Calculated properties

A neutral tungsten-on-niobium antisite (WNb) in NbSi4W in C2/m, no. 12 (relative to the pure elements, supercell of 36 atoms) was studied in SevenNet-l3i5 (machine-learned potential), where its formation energy equals 0.65 eV. Within DFT-LDA, GeNi2Si(001) in P21/m, no. 11 (5.8 Å thick layer) is found to have a work function of 4.60 eV. A 2D sheet of trigonal I3Sb (1 monolayer) was studied in DFT-LDA, where its electron affinity equals 4.16 eV. Within rev-vdW-DF2, a 2D sheet of S3W in P4/ncc, no. 130 (3-layer slab) is found to have a calculated smallest direct gap of 0.979 eV. Within DFT-LDA, Al4GeO8(001) in C2/m, no. 12 (7.6 Å thick layer) (remark: doubtful: it includes the strain energy of another functional's geometry) is found to have a surface energy of 1.75 J/m². AgAl3Cu in P3m1, no. 156 was studied in GGA-PBEsol, where its lowest optical phonon at the zone centre (negative if imaginary) equals 95.27 cm⁻¹. VTaO4 in F222 was studied in GGA-PBEsol, where its net magnetic moment equals 0.32 μB per atom. Within GGA-PBE, Ga3Sn(010) in Cm, no. 8 (7.8 Å thick layer) (remark: doubtful) is found to have a density of states within about 0.2 eV of the Fermi level of 0.252 states/eV per atom. Within PET-OMAD-S (machine-learned potential), a tantalum-for-zirconium substitution (TaZr) in AsCuSiZr in P4/nmm, no. 129 (substituted fraction x = 1/8) is found to have a substitution energy of 1.41 eV. Within GGA-PBEsol, CN2TiW2(11-20) in P-6m2, no. 187 (7.2 Å thick layer) is found to have a mean distance to the nearest neighbour of 2.071 Å, a distance between the film's outermost nuclei of 5.558 Å and a shortest distance between two atoms of 1.960 Å. Within GGA-PBEsol, a neutral cobalt-on-iridium antisite (CoIr) in Co3Ir in P-6m2, no. 187 (supercell size: 36 atoms) is found to have a density of states within about 0.4 eV of the Fermi level of 1.138 states/eV per atom, a spin polarisation near the Fermi level of -19.27 %, a net spin moment of the cell of 46.09 μB and a largest spin moment on one atom of 1.739 μB. The (100) surface of Ga2PAs in C2/m (13.1 Å film) was studied in PBEsol+D3, where its electron affinity equals 4.46 eV. AsCo2Sb(010) in Cm, no. 8 (5.5 Å thick layer) was studied in GGA-PBEsol, where its mean distance to the nearest neighbour equals 2.312 Å, its distance between the film's outermost nuclei equals 3.769 Å and its shortest distance between two atoms equals 2.223 Å. CdLi2O4Si in Pmn21, no. 31 was studied in GGA-PBEsol, where its formation energy equals -2.24 eV per atom. NbS2Se2W in Pm, no. 6 was studied in DFT-LDA (remark: doubtful: it includes the strain energy of another functional's geometry), where its energy of mixing from NbWS4 and NbWSe4 in the Pm structure equals 2.533 meV/atom. Within HSE06@PBE, orthorhombic MgN2Si(010) (13.0 Å thick layer) is found to have a calculated smallest direct gap of 4.473 eV. Measurements on MgN2Si (Pna21) find a smallest direct gap of 6.35 eV (film, optical transmittance). MnTe(11-20) in P63/mmc, no. 194 (4.1 Å thick layer) was studied in HSEsol (remark: not the ground state), where its net magnetic moment equals 2.50 μB per atom. Within GGA-PBE, AgCu2Sn(100) in Pmn21, no. 31 (4.4 Å thick layer) (remark: doubtful: it includes the strain energy of another functional's geometry) is found to have a surface energy of 0.81 J/m². Within HSE06 hybrid DFT, Al3AsPSb(010) in Imm2, no. 44 (6.2 Å thick layer) is found to have a calculated smallest direct gap of 0.880 eV. Within MACE-MPA-0 (machine-learned potential), a mercury-for-aluminum substitution (HgAl) (next to 2 Ag, 6 Al and 4 Ta) in AgAl5Ta2 in P4/mmm, no. 123 (substituted fraction x = 1/20) is found to have a substitution energy of 1.40 eV. GaInSb2 in P-4m2, no. 115 was studied in r2SCAN meta-GGA, where its lattice constant a equals 4.493 Å and its lattice constant c equals 12.67 Å. Ge2LaNi2 in I4/mmm, no. 139 was studied in GGA-PBEsol, where its volume equals 16.9 Å³ per atom. Within MACE-MPA-0 (machine-learned potential), a platinum-for-palladium substitution (PtPd) in Br6CaPd in R-3, no. 148 (substituted fraction x = 1/4) is found to have a substitution energy of -0.43 eV. Within GGA-PBEsol, CuHgI4Na in P222, no. 16 (remark: doubtful) is found to have a hole mass (harmonic mean over directions) of 1.119 m_e. Within PET-OMat-S (machine-learned potential), IrPdSi2(100) in Pmn21, no. 31 (7.0 Å thick layer) is found to have a surface energy of 1.65 J/m². A 2D sheet of HfNbSe4 in P2/m, no. 10 (2-layer slab) was studied in PBE+D3(BJ), where its density of states within about 0.2 eV of the Fermi level equals 0.430 states/eV per atom. Within SevenNet-l3i5 (machine-learned potential), BrIRb2(110) in P4/mmm, no. 123 (14.2 Å thick layer) is found to have a surface energy of 0.05 J/m². Within GGA-PBE, the (11-20) surface of Co3Ge2 in P-6m2 (5.8 Å film) is found to have a work function of 4.78 eV. Cd2SeTe in R3m, no. 160 was studied in HSE06@PBE, where its calculated band gap equals 0.88 eV. CoNi2Si6(100) in I4/mmm, no. 139 (7.6 Å thick layer) was studied in r2SCAN meta-GGA, where its density of states within about 0.2 eV of the Fermi level equals 0.245 states/eV per atom. Within GGA-PBEsol, the (001) surface of TiGeO4 in P21/c (7.4 Å film) is found to have an ionization potential of 6.65 eV. Neutral hydrogen in an interstitial position (H_i) in hcp Al (relative to the pure elements, supercell of 36 atoms) was studied in MACE-MPA-0 (machine-learned potential), where its formation energy equals 0.60 eV.